Calculations on a cadmium-on-magnesium substitution (Cd_{Mg}) in Mg₂EuH₆ [P4/mmm, tetragonal] (on 1 of 8 sublattice sites) with HISS yield a calculated widest gap near the Fermi level of 2.083 eV, a calculated gap between filled and empty levels of 2.083 eV, a net spin moment of the cell of 28 μB and a largest spin moment on one atom of 6.850 μB. Calculations on Pt₅Ti₅Ge₂Si₃ [Imm2, orthorhombic] with CAM-B3LYP yield a calculated widest gap near the Fermi level of 4.298 eV and a calculated gap between filled and empty levels of 4.298 eV. With HSEsol, we obtain for a chlorine-on-oxygen substitution (Cl_{O}) in a sheet of NiO₂ (nickel(IV) oxide) (on 1 of 24 sublattice sites) (remark: doubtful: differences from other cells or methods may come from unequal k-meshes, smearings or other settings) a calculated widest gap near the Fermi level of 1.378 eV, a calculated gap between filled and empty levels of 1.378 eV and a largest spin moment on one atom of 0.792 μB. With hybrid DFT (HSE06), we obtain for SnCdTl₂Cl₆ [R3, rhombohedral] a calculated widest gap near the Fermi level of 3.048 eV and a calculated gap between filled and empty levels of 3.048 eV. With DFT (r2SCAN), we obtain for Cd₂PbSe₃ [C2/c, monoclinic] a calculated widest gap near the Fermi level of 0.245 eV and a calculated gap between filled and empty levels of 0.245 eV. With DD-RSH-CAM, we obtain for an arsenic-on-oxygen substitution (As_{O}) (site 2 of 2) in PdSO₄ (palladous sulfate) [C2/c, monoclinic] (on 1 of 32 sublattice sites) a calculated widest gap near the Fermi level of 3.543 eV, a calculated gap between filled and empty levels of 3.543 eV, a net spin moment of the cell of 1 μB and a largest spin moment on one atom of 0.466 μB. With hybrid DFT (HSE06), we obtain for Ag2CdGeSe2Te2 [C2] a calculated widest gap near the Fermi level of 0.755 eV and a calculated gap between filled and empty levels of 0.755 eV. With hybrid DFT (HSE06), we obtain for a chromium-on-rhenium substitution (Cr_{Re}) in ReCs₃O₄ [Imm2, orthorhombic] (on 1 of 4 sublattice sites) a calculated widest gap near the Fermi level of 2.235 eV, a calculated gap between filled and empty levels of 2.235 eV, a net spin moment of the cell of 1 μB and a largest spin moment on one atom of 0.829 μB. With DFT (r2SCAN), we obtain for a neutral aluminum vacancy (V_{Al}) (site 2 of 3) in Al₃InB₂P₆ [P1, triclinic] (24-site supercell) (remark: doubtful: the cell, or its vacuum, may be too small for this result) a calculated widest gap near the Fermi level of 0.972 eV. Calculations on Fe substituting for Si in Ba2MgSi2O7 [C2/c] (1 in 8) with HISS (remark: doubtful: the cell isn't fully relaxed) yield a calculated widest gap near the Fermi level of 3.279 eV, a calculated gap between filled and empty levels of 3.279 eV, a net spin moment of the cell of 4 μB and a largest spin moment on one atom of 3.143 μB. Experimentally, Ba2MgSi2O7 (phase not stated) has a band gap of 7.44 eV (approximate, host of Eu-doped phosphor, photoluminescence excitation). With PBE0, we obtain for a zirconium-on-zinc substitution (Zr_{Zn}) (site 2 of 2) in 4H-zinc monosulfide [P6₃mc, hexagonal] (on 1 of 16 sublattice sites) a calculated widest gap near the Fermi level of 2.548 eV, a calculated gap between filled and empty levels of 0.909 eV, a net spin moment of the cell of 1.999 μB and a largest spin moment on one atom of 1.183 μB. Measurements on undoped ZnS (4H, P63mc) find a band gap of 3.85 eV. Calculations on a neutral As vacancy (site 2 of 3) in Ga3Al4As7 [R3] (28-atom cell) with hybrid DFT (HSE06) yield a calculated widest gap near the Fermi level of 1.280 eV and a calculated gap between filled and empty levels of 0.000 eV. Calculations on a neutral Li interstitial in Cs2PaF7 [C2/c] (40-atom cell) with DFT (PBEsol) yield a calculated widest gap near the Fermi level of 4.393 eV and a calculated gap between filled and empty levels of 0.000 eV. Calculations on a neutral oxygen vacancy (V_{O}) in Mo₂LaRbO₈ [P4/nnc, tetragonal] (24-site supercell) with HLE17 yield a calculated widest gap near the Fermi level of 2.733 eV and a calculated gap between filled and empty levels of 0.466 eV. Calculations on neutral antisite arsenic on the gallium sublattice (As_{Ga}) (site 1 of 2) in Ga₃InAs₄ [Pmm2, orthorhombic] (32-site supercell) with HISS yield a calculated widest gap near the Fermi level of 0.670 eV and a calculated gap between filled and empty levels of 0.670 eV. As measured, In0.25Ga0.75As (alloy, F-43m) has a band gap of 1.18 eV (film, strained on GaAs, optical measurement). With hybrid DFT (HSE06), we obtain for an iodine-on-tellurium substitution (I_{Te}) in Pb₂SeTe [Pmmn, orthorhombic] (on 1 of 8 sublattice sites) a calculated widest gap near the Fermi level of 0.463 eV and a calculated gap between filled and empty levels of 0.000 eV. Experiment gives undoped PbSe0.5Te0.5 (alloy, Fm-3m) a band gap of 0.3 eV (300 K, optical gap). Calculations on a neutral native oxygen interstitial (Oᵢ) in LiSb₃O₈ [P2₁/c, monoclinic] (48-site supercell) with hybrid DFT (HSE06) yield a calculated widest gap near the Fermi level of 2.715 eV and a calculated gap between filled and empty levels of 2.715 eV. Calculations on a lithium-on-silver substitution (Li_{Ag}) in AgNCO [P2₁/m, monoclinic] (dopant: Li, 12.5%) with r2SCAN+D3(BJ) yield a calculated widest gap near the Fermi level of 3.418 eV and a calculated gap between filled and empty levels of 3.418 eV. Calculations on a bismuth-on-selenium substitution (Bi_{Se}) (4-fold site) in Y₂CaSe₄ [P2/m, monoclinic] (on 1 of 16 sublattice sites) with r2SCAN+D3(BJ)-ATM yield a calculated widest gap near the Fermi level of 0.297 eV and a calculated gap between filled and empty levels of 0.297 eV. With hybrid DFT (HSE06), we obtain for Ga4Al2P3Sb3 [P3m1] a calculated widest gap near the Fermi level of 0.323 eV and a calculated gap between filled and empty levels of 0.323 eV. Calculations on Sr substituting for Cd in CdCN2 [R-3m] (1 in 13) with DFT (r2SCAN) yield a calculated widest gap near the Fermi level of 2.820 eV and a calculated gap between filled and empty levels of 2.820 eV. Calculations on an arsenic-on-selenium substitution (As_{Se}) in ZnGa₂Se₄ (zinc selenogallate) [P4̄2m, tetragonal] (on 1 of 16 sublattice sites) with evGW0@r2SCAN yield a calculated widest gap near the Fermi level of 1.199 eV and a calculated gap between filled and empty levels of 1.199 eV. In the lab, undoped ZnGa2Se4 (phase not stated) shows a band gap of 2.2 eV (298 K, approximate; structure uncertain). Calculations on NaZnP [P63/mmc] with DFT (r2SCAN) yield a calculated widest gap near the Fermi level of 1.637 eV and a calculated gap between filled and empty levels of 1.637 eV. Calculations on an antimony-on-phosphorus substitution (Sb_{P}) in wurtzite indium monophosphide [P6₃mc, hexagonal] (dopant: Sb, 12.5%) with DFT (r2SCAN) yield a calculated widest gap near the Fermi level of 0.635 eV and a calculated gap between filled and empty levels of 0.635 eV. As measured, InP (P63mc) has a band gap of 1.42 eV (nanostructure, 300 K, photoluminescence).